Relaxed structures from a DFT study of Ca on Y's site in Y2O3 (Ia-3)

They can include metastable forms and reference structures, such as a clean host or a free molecule. Learned potentials proposed many of the starting structures, and made any amorphous part.

A periodic cell (CaO48Y31, charge +1), relaxed in r2SCAN with forces of up to 0.13 eV/Å left:
80
Lattice="0 0 -10.6087 0 10.6087 0 10.6087 0 0" pbc="T T T"
Y 5.278 5.323 -10.603
Y 7.942 7.644 -10.581
Y 2.654 8.283 -10.592
Y 5.331 10.59 -10.602
O 3.856 1.356 -9.566
O 6.747 3.947 -9.569
O 10.073 2.166 -9.51
O 0.517 3.264 -9.513
O 1.486 6.553 -9.542
O 9.071 9.276 -9.481
O 6.334 6.797 -9.214
O 4.298 9.115 -9.215
O 6.827 1.099 -9.126
O 3.794 4.21 -9.119
O 9.22 6.347 -9.124
O 1.422 9.469 -9.061
Y 5.303 2.647 -8.302
Y 10.601 7.965 -8.287
Y 7.605 5.309 -7.951
Y 2.995 10.581 -7.955
Y 2.393 5.402 -7.864
Y 8.21 10.492 -7.869
Y 5.307 7.956 -7.599
Y 10.606 2.654 -7.397
O 1.384 1.027 -6.766
O 9.221 4.281 -6.752
O 3.94 6.367 -6.778
O 6.666 9.54 -6.769
O 4.277 1.482 -6.681
O 6.334 3.818 -6.683
O 1.066 6.823 -6.652
O 9.541 9.077 -6.637
O 9.09 1.358 -6.424
O 1.518 3.948 -6.416
O 6.795 6.675 -6.332
O 3.818 9.228 -6.334
Y 2.676 2.292 -5.295
Y 7.93 3.001 -5.29
Y 5.309 5.306 -5.28
Y 10.6 5.341 -5.271
Y 2.656 7.64 -5.265
Y 7.949 8.273 -5.252
Y 0.005 10.573 -5.279
Y 5.292 10.602 -5.276
O 6.8 1.375 -4.263
O 3.797 3.931 -4.262
O 1.479 9.229 -4.271
O 9.12 6.683 -4.248
O 1.027 1.497 -3.958
O 9.567 3.813 -3.941
O 4.262 6.799 -3.912
O 6.345 9.112 -3.911
O 3.927 1.043 -3.819
O 6.673 4.256 -3.817
O 1.376 6.351 -3.791
O 9.232 9.564 -3.787
Y 5.294 2.648 -3.007
Y 0.013 7.97 -2.973
Y 8.268 5.323 -2.668
Y 7.628 0.013 -2.636
Y 2.987 5.312 -2.639
Y 2.325 10.584 -2.647
Y 0.002 2.635 -2.303
Y 5.305 7.962 -2.292
O 9.186 1.113 -1.496
O 6.665 6.349 -1.47
O 3.953 9.57 -1.462
O 6.321 1.513 -1.379
O 4.267 3.8 -1.383
O 1.385 4.276 -1.442
O 9.538 6.821 -1.371
O 1.123 9.047 -1.401
O 1.57 1.383 -1.151
O 9.073 3.981 -1.101
O 3.806 6.676 -1.037
O 6.811 9.239 -1.041
Y 7.912 2.392 -0.101
Y 2.699 2.906 -0.096
Y 10.534 5.354 -0.074
Ca 0.069 10.571 -0.056

A periodic cell (CaO96Y63, charge +1), relaxed in r2SCAN with forces of up to 0.11 eV/Å left:
160
Lattice="-10.6087 -10.6087 0 -10.6087 0 -10.6087 0 -10.6087 -10.6087" pbc="T T T"
O -12.148 -11.928 -20.104
O -14.888 -14.426 -19.835
O -17.435 -17.002 -19.745
Y -13.611 -15.918 -18.57
Y -12.996 -10.722 -18.485
Y -15.908 -13.267 -18.219
Y -10.608 -7.958 -17.993
O -17.278 -14.858 -17.396
O -14.549 -11.675 -17.393
O -9.23 -9.582 -17.352
O -16.962 -19.727 -17.281
O -14.893 -17.404 -17.297
O -11.667 -12.127 -17.246
O -19.699 -17.276 -17.018
O -12.12 -9.248 -17.021
O -14.425 -14.543 -16.949
Y -13.263 -18.235 -15.927
Y -15.901 -15.921 -15.891
Y -18.563 -13.578 -15.876
Y -13.265 -12.948 -15.874
Y -10.6 -10.654 -15.876
Y -15.929 -10.61 -15.892
Y -7.93 -8.323 -15.885
O -14.429 -19.839 -14.87
O -17.422 -17.286 -14.872
O -12.092 -14.535 -14.873
O -9.114 -11.996 -14.859
O -14.405 -9.241 -14.877
O -11.66 -17.407 -14.561
O -16.953 -14.417 -14.53
O -14.869 -12.106 -14.528
O -9.575 -9.122 -14.526
O -11.639 -6.805 -14.532
O -14.547 -16.963 -14.428
O -19.837 -14.864 -14.406
O -9.233 -14.883 -14.42
O -11.985 -11.663 -14.397
O -6.691 -9.572 -14.413
Y -15.925 -18.567 -13.611
Y -10.595 -13.27 -13.605
Y -12.941 -15.903 -13.304
Y -2.981 -10.602 -13.266
Y -18.224 -15.907 -13.241
Y -13.603 -10.612 -13.245
Y -8.296 -10.618 -13.24
Y -12.92 -5.303 -13.239
Y -10.604 -18.584 -12.94
Y -15.918 -13.259 -12.904
Y -5.299 -13.264 -12.914
Y -10.608 -7.962 -12.898
O -12.027 -20.105 -12.123
O -9.225 -16.94 -12.062
O -14.537 -14.867 -12.103
O -6.679 -11.657 -12.074
O -17.267 -11.645 -12.103
O -11.985 -9.574 -12.088
O -9.227 -6.357 -12.094
O -11.662 -14.41 -11.992
O -20.101 -12.156 -12.031
O -9.555 -12.127 -11.975
O -14.869 -9.117 -11.987
O -4.286 -9.101 -11.99
O -6.344 -6.793 -11.986
O -11.664 -3.806 -11.977
O -12.135 -17.241 -11.725
O -6.804 -14.545 -11.654
O -3.804 -11.985 -11.659
O -17.403 -14.535 -11.644
O -14.411 -11.987 -11.644
O -9.109 -9.246 -11.635
O -12.108 -6.686 -11.642
Y -7.92 -18.312 -10.717
Y -10.681 -15.876 -10.698
Ca -21.15 -10.634 -10.677
Y -2.682 -8.225 -10.723
Y -5.321 -15.912 -10.611
Y -13.282 -13.601 -10.603
Y -18.572 -12.912 -10.6
Y -7.95 -12.942 -10.604
Y -15.911 -10.622 -10.601
Y -10.611 -10.623 -10.599
Y -5.277 -10.622 -10.611
Y -13.27 -8.303 -10.601
Y -7.945 -7.62 -10.603
Y -10.606 -5.3 -10.6
Y -5.313 -5.292 -10.603
Y -13.251 -2.976 -10.592
O -12.097 -12.005 -9.561
O -17.415 -9.249 -9.57
O -6.744 -9.241 -9.565
O -14.47 -6.686 -9.563
O -3.803 -6.664 -9.579
O -9.119 -3.938 -9.567
O -11.136 -19.05 -9.511
O -10.082 -17.954 -9.504
O -9.118 -14.658 -9.548
O -14.864 -14.419 -9.22
O -16.934 -12.101 -9.22
O -6.331 -12.113 -9.229
O -11.654 -9.128 -9.234
O -9.56 -6.809 -9.235
O -11.983 -14.892 -9.125
O -9.219 -11.705 -9.111
O -14.542 -9.558 -9.102
O -3.77 -9.52 -9.145
O -6.671 -6.362 -9.105
O -11.998 -4.252 -9.118
O -9.201 -1.085 -9.068
Y -10.619 -13.274 -8.292
Y -15.94 -7.972 -8.3
Y -5.275 -7.952 -8.309
Y -10.602 -2.635 -8.305
Y -18.227 -10.637 -7.955
Y -12.922 -10.616 -7.958
Y -7.601 -10.616 -7.961
Y -8.301 -5.306 -7.962
Y -2.998 -5.299 -7.951
Y -8.217 -15.825 -7.868
Y -10.609 -7.962 -7.62
Y -5.304 -2.653 -7.604
O -14.534 -11.655 -6.792
O -9.221 -9.573 -6.828
O -11.997 -6.356 -6.815
O -6.683 -4.268 -6.796
O -9.546 -14.406 -6.66
O -11.657 -12.122 -6.69
O -6.321 -9.128 -6.698
O -4.251 -6.799 -6.683
O -1.376 -6.327 -6.746
O -9.565 -3.81 -6.685
O -12.107 -9.239 -6.359
O -9.117 -6.687 -6.357
O -6.789 -11.991 -6.348
O -3.807 -3.931 -6.341
O -6.798 -1.387 -6.335
Y -13.265 -12.916 -5.298
Y -10.609 -10.609 -5.32
Y -7.956 -8.303 -5.323
Y -2.677 -7.599 -5.279
Y -10.608 -5.316 -5.322
Y -5.31 -5.302 -5.306
Y -0.009 -5.262 -5.258
Y -7.954 -3.008 -5.311
Y -5.299 -0.012 -5.303
O -9.129 -11.99 -4.292
O -6.796 -6.69 -4.264
O -1.498 -3.932 -4.252
O -9.57 -9.113 -3.973
O -6.347 -3.818 -3.921
O -4.265 -1.499 -3.922
O -11.985 -11.648 -3.815
O -6.672 -9.567 -3.83
O -3.921 -6.353 -3.811
Y -10.607 -13.246 -2.977
Y -5.301 -7.967 -3.005
Y -8.288 -10.632 -2.674
Y -7.616 -5.307 -2.662
O -3.936 -4.27 -1.473
O -6.34 -6.816 -1.388
O -9.043 -9.217 -1.174

A periodic cell (CaO48Y31, charge +1), relaxed in HSE06 with forces of up to 0.30 eV/Å left:
80
Lattice="0 0 -10.6087 0 10.6087 0 10.6087 0 0" pbc="T T T"
Y 5.277 5.323 -10.603
Y 7.939 7.639 -10.581
Y 2.655 8.287 -10.594
Y 5.333 10.591 -10.602
O 3.861 1.36 -9.568
O 6.742 3.944 -9.571
O 10.083 2.178 -9.495
O 0.51 3.255 -9.489
O 1.478 6.548 -9.542
O 9.073 9.274 -9.478
O 6.332 6.792 -9.209
O 4.301 9.119 -9.212
O 6.834 1.099 -9.131
O 3.788 4.211 -9.122
O 9.215 6.345 -9.128
O 1.428 9.463 -9.06
Y 5.303 2.647 -8.305
Y 10.601 7.963 -8.293
Y 7.598 5.309 -7.952
Y 3.001 10.582 -7.956
Y 2.382 5.4 -7.867
Y 8.219 10.491 -7.872
Y 5.307 7.957 -7.592
Y 10.606 2.654 -7.378
O 1.383 1.028 -6.764
O 3.935 6.365 -6.779
O 6.67 9.542 -6.769
O 4.278 1.477 -6.685
O 6.333 3.823 -6.686
O 9.22 4.282 -6.75
O 1.067 6.816 -6.657
O 9.541 9.082 -6.642
O 9.095 1.361 -6.427
O 1.511 3.944 -6.42
O 6.793 6.678 -6.331
O 3.821 9.225 -6.332
Y 2.678 2.285 -5.295
Y 7.928 3.009 -5.291
Y 5.306 5.308 -5.281
Y 10.598 5.344 -5.272
Y 2.655 7.633 -5.264
Y 7.95 8.28 -5.253
Y 0.006 10.569 -5.279
Y 5.294 10.601 -5.277
O 6.797 1.379 -4.264
O 3.798 3.928 -4.262
O 1.477 9.225 -4.271
O 9.124 6.686 -4.247
O 1.026 1.494 -3.96
O 9.567 3.816 -3.943
O 4.26 6.796 -3.909
O 6.346 9.116 -3.909
O 3.926 1.044 -3.825
O 6.674 4.258 -3.822
O 1.377 6.348 -3.797
O 9.232 9.564 -3.789
Y 5.295 2.648 -3.013
Y 0.016 7.968 -2.974
Y 8.27 5.325 -2.67
Y 7.624 0.014 -2.636
Y 2.99 5.313 -2.636
Y 2.325 10.582 -2.648
Y 0.001 2.635 -2.301
Y 5.303 7.963 -2.287
O 9.181 1.12 -1.492
O 6.667 6.351 -1.468
O 3.953 9.57 -1.46
O 6.322 1.513 -1.381
O 4.265 3.803 -1.385
O 1.383 4.275 -1.434
O 9.539 6.817 -1.369
O 1.131 9.042 -1.407
O 1.577 1.389 -1.161
O 9.07 3.982 -1.107
O 3.811 6.678 -1.035
O 6.808 9.237 -1.04
Y 7.91 2.389 -0.102
Y 2.7 2.912 -0.096
Y 10.527 5.351 -0.074
Ca 0.071 10.573 -0.056

A periodic cell (CaO48Y31, charge +1), relaxed in DD-RSH-CAM with forces of up to 0.14 eV/Å left:
80
Lattice="0 0 -10.6087 0 10.6087 0 10.6087 0 0" pbc="T T T"
Y 5.275 5.324 -10.6
Y 7.942 7.638 -10.58
Y 2.655 8.287 -10.59
Y 5.329 10.593 -10.602
O 3.862 1.362 -9.567
O 6.735 3.943 -9.571
O 10.097 2.204 -9.499
O 0.499 3.248 -9.489
O 1.466 6.548 -9.532
O 9.074 9.266 -9.464
O 6.337 6.788 -9.208
O 4.302 9.126 -9.209
O 6.837 1.099 -9.136
O 3.784 4.207 -9.126
O 9.207 6.347 -9.133
O 1.432 9.457 -9.063
Y 5.303 2.646 -8.312
Y 10.602 7.962 -8.293
Y 3.005 10.574 -7.954
Y 7.594 5.309 -7.95
Y 2.387 5.406 -7.862
Y 8.213 10.486 -7.864
Y 5.306 7.955 -7.592
Y 10.604 2.653 -7.383
O 1.39 1.03 -6.759
O 3.936 6.368 -6.77
O 6.67 9.534 -6.76
O 4.273 1.472 -6.692
O 6.334 3.827 -6.691
O 9.215 4.277 -6.741
O 1.068 6.812 -6.655
O 9.534 9.083 -6.638
O 9.098 1.358 -6.427
O 1.507 3.945 -6.425
O 6.786 6.681 -6.333
O 3.83 9.222 -6.332
Y 2.677 2.283 -5.296
Y 7.927 3.013 -5.291
Y 5.31 5.306 -5.278
Y 10.596 5.342 -5.27
Y 2.653 7.634 -5.269
Y 0.011 10.568 -5.28
Y 5.294 10.605 -5.279
Y 7.949 8.276 -5.248
O 6.791 1.385 -4.258
O 3.805 3.924 -4.26
O 1.475 9.221 -4.267
O 9.13 6.689 -4.242
O 1.03 1.485 -3.958
O 9.562 3.822 -3.939
O 4.253 6.792 -3.907
O 6.35 9.125 -3.906
O 3.923 1.046 -3.834
O 6.677 4.252 -3.824
O 1.38 6.354 -3.799
O 9.23 9.563 -3.792
Y 5.29 2.648 -3.014
Y 0.014 7.97 -2.974
Y 8.272 5.326 -2.671
Y 7.624 0.013 -2.637
Y 2.991 5.311 -2.64
Y 2.326 10.585 -2.65
Y 0.004 2.637 -2.309
Y 5.31 7.96 -2.29
O 9.18 1.131 -1.495
O 6.67 6.356 -1.458
O 3.953 9.56 -1.455
O 6.329 1.51 -1.386
O 4.259 3.81 -1.388
O 1.383 4.273 -1.429
O 9.541 6.811 -1.37
O 1.139 9.045 -1.409
O 1.578 1.392 -1.17
O 9.071 3.981 -1.114
O 3.815 6.683 -1.04
O 6.803 9.236 -1.042
Y 7.908 2.39 -0.104
Y 2.703 2.913 -0.104
Y 10.521 5.347 -0.071
Ca 0.073 10.576 -0.058
